DFT results

Task: estimate the r2SCAN on HSE06 geometries result for Ti on Si's site in Si2N2O (Cmc21) (charge -2, spin 1, about C1 symmetry, nucleus: Si with 3 N at 1.64 to 1.76 Å and 1 O at 1.65 Å, 2.98 Å from the atom with the most spin, mean of 2 alike) (remark: this charge is never the stable one; the ground state is unsure).
Answer: integrated spin magnetization in the atom's Voronoi volume 0.022 electrons

Q: What does PBEsol on r2SCAN geometries give for Sn on N's site in ZrN (Fm-3m) (rich limits set by the pure elements or spontaneous vacancies, ignoring other compounds) (remark: not checked against measurements)?
A: The defect formation energy of dissolved Sn, Zr-rich chemical potentials, bulk Sn reference is 6.69 eV and the defect formation energy of dissolved Sn, N-rich chemical potentials, bulk Sn reference is 9.67 eV.

Task: estimate the DFT-PBEsol result for B2 LuZn (Pm-3m).
Answer: a 3.430 Å
In the lab, it shows a = 3.491 Å (diffraction).

Task: estimate the r2SCAN+rVV10 result for Si(100)-(2×1), with one H on each dimer atom, after replacing 0.8 H per nm² by I (1.18 nm² cell).
Answer: broken backbonds per supercell 0.0